DFT results

DFT-PBE gives Ag2Ga3 (space group P-3m1, trigonal) a theoretical band gap of 0.0 eV.

r2SCAN+rVV10 gives Hf2Zr2N3 (space group R3m, rhombohedral) (-0.8% biaxial strain in the (0001) plane) a theoretical band gap of 0.0 eV.

PET-OMat-S (machine-learned potential) gives Cu3Au-type VPt3 (-1% biaxial strain in the (111) plane) an average volume per atom of 15 Å3/atom. In experiments on unstrained VPt3 (Pm-3m), the volume is 14.59 Å³/atom (diffraction).

MACE-MPA-0 (machine-learned potential) gives BaZrGe2 (space group Pmn21, orthorhombic) (+2% uniaxial strain along [010]) an average volume per atom of 25 Å3/atom.

DFT (LDA) gives wurtzite aluminum antimonide a theoretical band gap of 1.0 eV. Experimentally, AlSb (F-43m) has a band gap of 1.6 eV.

DFT-r2SCAN predicts that TlInZr2O6 (space group Amm2, orthorhombic) has a theoretical smallest valence-to-conduction band gap at the same k-point of 2.101 eV.

Stillinger-Weber (force field) predicts that ordered Hg0.5Zn0.5S (space group R3m, rhombohedral) (-0.8% biaxial strain in the (11-20) plane) has an average volume per atom of 22 Å3/atom.

AM05 gives ordered Mg0.75Zn0.25O (space group Cmmm, orthorhombic) (+2.4% biaxial strain in the (001) plane) a strain energy per atom of 11.52 meV/atom and a mean in-plane normal stress in the tension-positive convention of 7.883 GPa.

r2SCAN+rVV10 predicts that Hf3NbSi8 (space group C222, orthorhombic) has a density of states N(E) averaged over approximately EF ± 0.4 eV of 0.227 states/eV per atom.

DFT-PBEsol predicts that PbSrHfTiO6 (space group Pmm2) has an average volume per atom of 13 Å3/atom.

DFT-PBE gives Fe2Co3Au3 (space group P-4m2, tetragonal) an average volume per atom of 14 Å3/atom.

DFT-PBEsol gives NaTaS3 (space group R3c, rhombohedral) a theoretical band gap of 0.8 eV.